[DFT-r2SCAN] pyrochlore V₂Y₂O₇, under biaxial strain of +2.25% in the (111) plane: atomic volume = 12 Å³/atom
[DFT-r2SCAN] Mg2GeO4 [I-42d], -3% biaxial strain in the (001) plane: atomic volume = 12 Å³/atom [measured: unstrained Mg2GeO4 (Fd-3m): volume = 10.01 Å³/atom (diffraction)]
[DFT-r2SCAN] Cu₂Pd₃W [P4/mmm], under biaxial strain of -2% in the (001) plane: mean density of states in a window of roughly ±0.2 eV centred on E_F = 0.570 states/eV per atom, average of the two in-plane principal stresses (tension taken as positive) = -4.622 GPa
[DFT-r2SCAN] Ni₃CoY₂Si₄ [P-4m2], under biaxial strain of +1% in the (100) plane: total magnetic moment per atom = 0.1 μB/atom
[DFT-r2SCAN] Al₆Ni₄PtIr [I4mm]: second-order elastic constant C33 = 244.9 GPa, second-order elastic constant C44 = 128.7 GPa, ν_VRH = 0.344, longitudinal sound speed in the polycrystalline material = 5.696 km/s, v_t (polycrystal) = 2.777 km/s, θ_D from the mean sound velocity = 399.6 K
[r2SCAN+D4] BiOF [R-3m], strained +1.5% in shear between [1-100] and [0001]: energy relative to the unstrained structure = 0.361 meV per atom, shear stress τ = 0.506 GPa
[PBE0] TaScSr₂O₆ [P4/mmm]: theoretical band-gap energy = 3.4 eV
[DFT-r2SCAN] SnAlAuSe₄ [I-4]: photon energy at which the absorption coefficient reaches 10 μm⁻¹ = 1.698 eV, reflectivity R(λ = 589 nm) = 24.87 %, refractive index n (λ = 589 nm) = 2.664, imaginary refractive index (589 nm) = 0.871, refractive index n (λ = 193 nm) = 2.169, imaginary refractive index (193 nm) = 1.708
[DFT (LDA)] Ni₅Ru [Amm2]: mean density of states in a window of roughly ±0.2 eV centred on E_F = 1.832 states/eV per atom, spin polarisation near the Fermi level = -42.14 %, maximum spin magnetic moment on a single atom = 0.692 μB
[AM05] Mg₃PN₃ [P6₃/mmc], at a pressure of 1.5 GPa: atomic volume = 13 Å³/atom
[r2SCAN+D3(BJ)] UCs₂O₄ [I4/mmm], (001)-plane biaxial strain: +2.25%, cell clamped out of plane (remark: without LO-TO splitting): maximum zone-center phonon frequency (no LO-TO splitting) = 687 cm⁻¹
[r2SCAN+rVV10] AgC₄N₃ [Ima2] (remark: doubtful: it includes the strain energy of another functional's geometry): E_form = 0.5 eV per atom
[SevenNet-0 (machine-learned potential)] AlPt₈ [I4/mmm] (remark: without LO-TO splitting): maximum zone-center phonon frequency (no LO-TO splitting) = 137 cm⁻¹
[SevenNet-l3i5 (machine-learned potential)] La₅As₄P [R-3m]: atomic volume = 29 Å³/atom
[TM] MgCuSe₂ [Cmc2₁]: mean density of states in a window of roughly ±0.2 eV centred on E_F = 0.351 states/eV per atom
[DFT (LDA)] Zn₃MgS₃Te [P3m1], strained +4.5% in shear between [0001] and [1-100]: hole conductivity effective mass (directional harmonic mean) = 0.293 mₑ